YInGa2O6 (space group R3) by DFT (PBEsol) (remark: doubtful) => harmonic mean of the directional hole effective masses 3.402 mₑ
NbWMo (space group Fmm2), +2.4% biaxial strain in the (001) plane by DFT (PBEsol) => atomic volume 16.5 Å3/atom
Mg$_{2}$CdZnS$_{4}$ (space group I-42m) by DFT-LDA => harmonic mean of the directional hole effective masses 0.437 mₑ
Sb$_{2}$O$_{2}$Te (space group R3m) by rev-vdW-DF2 => formation energy from the elements -0.65 eV atom⁻¹
Pb$_{2}$HfTiO$_{6}$ (space group P4/mmm) by DFT (PBEsol) => atomic volume 13.1 Å3/atom
Mo$_{6}$AgPt (space group Pm-3) by revPBE => calculated bandgap 0.00 eV
TaNbN$_{2}$ (space group P-6m2) by PET-OMat-S (machine-learned potential) => atomic volume 11.0 Å3/atom
Te$_{2}$MoO$_{9}$ (space group P-3m1), P = 10 GPa by DFT (PBE) => a-axis length 5.304 Å, length of lattice vector c 6.493 Å, mass density 5.197 g/cm³, mean nearest-neighbour distance 1.872 Å, shortest O nearest-neighbour distance 1.871 Å, distance from O to its farthest first-shell neighbor 1.881 Å
PbSiP$_{2}$ (space group R3m) by DFT-LDA (remark: doubtful: the gap is so narrow that the bands may be inverted) => harmonic mean of the directional hole effective masses 0.401 mₑ
BN (space group P-6m2), +3% equibiaxial strain in (0001), other strain components zero by rev-vdW-DF2 => calculated bandgap 4.12 eV [lab value: unstrained BN (P-6m2): optical gap = 6.04 eV (deep-UV cryogenic micro-photoluminescence of the exciton)]
ZnPbS$_{2}$ (space group R-3m) by PET-OMat-S (machine-learned potential) => G$_{H}$ 10.03 GPa, Young's modulus E in the Hill approximation 28.58 GPa, elastic tensor component C$_{11}$ 76.60 GPa, elastic tensor component C$_{12}$ 60.03 GPa, elastic tensor component C$_{13}$ 46.59 GPa, elastic tensor component C$_{33}$ 110.0 GPa
CuPt-ordered InGaP$_{2}$, P = 1 GPa by DFT (PBE) => calculated bandgap 0.80 eV [lab value: Ga0.5In0.5P (CuPt-ordered, R3m) at ambient pressure: band gap = 1.85 eV (298 K, ordered alloy, smallest gap observed)]
SiGe5N8 (space group Pm), -0.8% biaxial strain in the (001) plane by r2SCAN meta-GGA => distance from Si to its farthest first-shell neighbor 1.769 Å, (001) out-of-plane strain 0.612 %
Hf$_{2}$ZrTiN$_{4}$ (space group P2/m), -1.5% equibiaxial strain in (001), other strain components zero by DFT (PBE) => near-Fermi-level density of states (DOS, window half-width ≈ 0.2 eV) 0.362 states/eV per atom
karrooite (MgTi$_{2}$O$_{5}$), (100) plane strained biaxially by +1% by DFT (PBEsol) => atomic volume 11.4 Å3/atom [lab value: unstrained MgTi2O5 (Cmcm): volume = 11.37 Å³/atom (diffraction)]
tetragonal PbSiS4 (space group No. 82) by PET-OMAD-S (machine-learned potential) => atomic volume 26.3 Å3/atom